Task: estimate the DFT (r2SCAN) result for Ni12Pt3Al (P4/mmm, No. 123).
Answer: volume 12 Å³ per atom

Q: What does hybrid DFT (HSE06) give for La3ScO6 (R-3, No. 148)?
A: The volume is 16 Å³ per atom.

Q: What does hybrid DFT (HSE06) give for Mg4GeN4 (P-1, No. 2)?
A: The volume is 11 Å³ per atom.

Q: What does r2SCAN0 give for ordered Hf0.875Ti0.125O2 (P1, No. 1) (without spin polarization)?
A: The volume is 11 Å³ per atom.

Q: What does DFT (r2SCAN) give for CeIrZn2 (Cmcm, No. 63)?
A: The volume is 19 Å³ per atom.

Task: estimate the r2SCAN+rVV10 result for Ag3HfF7 (Cm).
Answer: volume 14 Å³ per atom

Q: What does DFT (r2SCAN) give for orthorhombic La2CoO4 (Cmce, No. 64)?
A: The volume is 14 Å³ per atom.
As measured, La2CoO4 (Cmce) has a volume of 13.50 Å³/atom (diffraction).

Q: What does DFT (r2SCAN) give for Ba16Hf7GeO32 (P4/mmm, No. 123)?
A: The volume is 16 Å³ per atom.

Task: estimate the r2SCAN+rVV10 result for WIn3Al8Sb12 (P1, No. 1).
Answer: volume 31 Å³ per atom

Task: estimate the DFT (r2SCAN) result for Ca12V7TcO32 (P1, No. 1).
Answer: volume 13 Å³ per atom

Q: What does r2SCAN+rVV10 give for CsK2Ho(PO4)2 (P-3m1, No. 164)?
A: The volume is 15 Å³ per atom.
In the lab, CsK2Ho(PO4)2 (P-3m1) shows a volume of 16.04 Å³/atom (293 K, diffraction).

Q: What does DFT (r2SCAN) give for antiperovskite Mn3RhN?
A: The volume is 12 Å³ per atom.
When it is measured, the volume is 12.21 Å³/atom (diffraction).

Task: estimate the DFT (r2SCAN) result for aluminium sulfide (R-3c, No. 167).
Answer: volume 17 Å³ per atom

Q: What does r2SCAN+rVV10 give for FeIn31Te16S32 (Cm, No. 8)?
A: The volume is 31 Å³ per atom.

Q: What does r2SCAN+U+rVV10 give for calcium ferrite (Cmcm, No. 63)?
A: The volume is 11 Å³ per atom.

Q: What does DFT (LDA) give for BaNi12B6 (R-3m, No. 166)?
A: The volume is 10 Å³ per atom.
Measurements on BaNi12B6 (R-3m) find a volume of 10.65 Å³/atom (diffraction).

Q: What does hybrid DFT (HSE06) give for LaSc3Te6 (P21/m, No. 11)?
A: The volume is 30 Å³ per atom.

Task: estimate the DFT (r2SCAN) result for Li7O2BrCl2 (I4/mmm, No. 139).
Answer: volume 13 Å³ per atom

Q: What does DFT (r2SCAN) give for Hf2TlC MAX phase (without spin polarization)?
A: The volume is 18 Å³ per atom.

Task: estimate the DFT (r2SCAN) result for LaPdGa6 (P4/mmm).
Answer: volume 19 Å³ per atom

Q: What does DFT (r2SCAN) give for TaFeSi (Pnma)?
A: The volume is 14 Å³ per atom.

Q: What does DFT (r2SCAN) give for Cs2Co3S4 (Ibam, No. 72)?
A: The volume is 25 Å³ per atom.
When it is measured, the volume is 24.73 Å³/atom (diffraction).

Q: What does r2SCAN+rVV10 give for ordered Mg0.75Cd0.25Se (I-42m, No. 121)?
A: The volume is 27 Å³ per atom.

Q: What does r2SCAN+rVV10 give for In5Bi3 (I4/mcm, No. 140)?
A: The volume is 28 Å³ per atom.